Computed values

Task: estimate the PBE result for the (1 0 0) surface plane of ordered W0.5Mo0.5N (Pnnm, orthorhombic) (4.9 Å film).
Answer: average DOS within approximately ±0.2 eV of the Fermi level 0.413 states/eV per atom

Task: estimate the GLLB-SC result for the (1 1 0) surface plane of zincblende Si0.5Ge0.5 (F-43m, cubic) (9.8 Å film, hydrogen-capped).
Answer: calculated E_g 1.70 eV
Experiment gives Si0.5Ge0.5 (alloy, amorphous) an optical gap of 1.43 eV (film, hydrogenated a-Si,Ge:H, about 50 at.% Ge, magnetron sputtered, Tauc plot).

Task: estimate the TPSS result for the (1 1 0) surface plane of tiemannite (mercury(II) selenide) (11.1 Å film).
Answer: electron affinity χ 4.94 eV

Task: estimate the PBE result for Mo_Ta in Co6TaTi (P4/mmm, tetragonal) (1 in 4) (remark: doubtful: it includes the strain energy of another functional's geometry).
Answer: energy of substitution 0.62 eV

Task: estimate the r2SCAN+D3(BJ) result for Cl_Te (site 2 of 6) in InSb3Te6 (R3m, rhombohedral) (1 in 24).
Answer: lattice parameter a 4.270 Å, c-axis length 61.46 Å, average bond length at the dopant site (3 nearest neighbors) 2.967 Å and ΔV_atom/V_atom 0.087 %

Task: estimate the AM05 result for a (110) film of CsI (about 11 Å thick, with K for the outermost Cs).
Answer: electron affinity χ 1.43 eV

Task: estimate the HSE06@PBE result for the (11-20) surface of hexagonal CsMgCl3 (P63/mmc) (7.5 Å film).
Answer: calculated E_g 6.02 eV
Measurements on bulk CsMgCl3 (P63/mmc) find a band gap of 8.5 eV.

Task: estimate the PBEsol result for the (1 1 0) surface plane of CsCl-type FeTi (16.5 Å film).
Answer: work function 4.51 eV

Q: What does PBEsol give for Ge2N4Si (Imma, orthorhombic)?
A: The average volume per atom is 9.4 Å³/atom.

Task: estimate the MACE-MPA-0 (machine-learned potential) result for the (0 1 0) surface plane of 2-manganese tetraphosphide (10.8 Å film).
Answer: surface energy per unit area 0.76 J m⁻²

Q: What does PBE give for the (11-20) surface plane of ordered Ge0.25Si0.75 (P3m1, trigonal) (5.8 Å film, hydrogen-capped)?
A: The ionization potential (IP) is 5.13 eV.

Task: estimate the PBEsol result for a film with its surfaces parallel to the (110) planes of FePt (iron platinum) (about 8 Å thick, with Mn for the outermost Fe).
Answer: net spin moment 1.91 μ_B/atom

Q: What does PBE give for CdPbSe5Sn2Zn (Cm, monoclinic)?
A: The density is 6.354 g/cm3, the ⟨d_NN⟩ is 2.750 Å, the lattice parameter a is 13.87 Å, the b lattice parameter is 4.088 Å, the c-axis length is 10.41 Å and the conventional unit-cell parameter β is 115.8 degrees.

Q: What does PBEsol give for SiC (carborundum) (P3m1, trigonal)?
A: The calculated largest spacing between adjacent energy levels near the Fermi level is 0.493 eV and the calculated energy separation between the highest filled and lowest empty states is 0.493 eV.
As measured, SiC (3C) has a band gap of 2.3 eV (indirect; same value listed for 0 K and room temperature).

Q: What does r2SCAN give for Cd substituting for Al (site 3 of 3) in Al3GaO6 (Cm) (1 in 12)?
A: The total spin magnetic moment of the cell is 1 μB and the maximum site-projected spin moment is 0.379 μB.

Task: estimate the SevenNet-0+D3(BJ) (machine-learned potential) result for ordered In0.2Ga0.4Al0.4P (Imm2, orthorhombic).
Answer: wavenumber of the lowest-lying optical phonon at the Brillouin zone centre (negative if imaginary) 55.73 1/cm

Task: estimate the MS2 result for neutral Va_P (site 2 of 2) in ordered Ga0.75Al0.25P0.5As0.5 (R3m, rhombohedral) (32-atom cell).
Answer: calculated energy separation between the highest filled and lowest empty states 0.000 eV

Q: What does PBE give for the (0 1 0) surface plane of beta-NaFeO2-type magnesium silicon nitride (13.0 Å film)?
A: The calculated E_g is 2.95 eV.
Experimentally, bulk MgSiN2 (Pna21) has a band gap of 5.6 eV (X-ray emission and absorption).

Task: estimate the PBEsol result for GeHg2Li4Mg (R3m, rhombohedral).
Answer: E_form -0.34 eV atom⁻¹

Task: estimate the SevenNet-0 (machine-learned potential) result for neutral Va_O (5-fold site) in YAlO3 (yttrium monoaluminate) (Imma, orthorhombic) (40-atom cell, from the pure elements).
Answer: defect formation energy 8.12 eV

Task: estimate the PBE result for LaYAl2O6 (P4/mmm).
Answer: average volume per atom 10.7 Å³/atom

Task: estimate the HSE06 result for Ag3BiIn2O6 (C2/m, monoclinic).
Answer: calculated E_g 2.98 eV

Task: estimate the PBEsol result for Sc2InGaN4 (Pmm2) (remark: doubtful: the cell and its end members may not have kept one structure).
Answer: ScInN2–ScGaN2 mixing energy (Pmmn endmembers as reference) 32.00 meV per atom

Task: estimate the PBE+D3(BJ) result for a sheet of alpha-SnO (P4/nmm) (1 layer).
Answer: electron affinity χ 2.37 eV
Experiment gives SnO (P4/nmm) an electron affinity of 3.8 eV (printed film about 4 nm thick, UPS).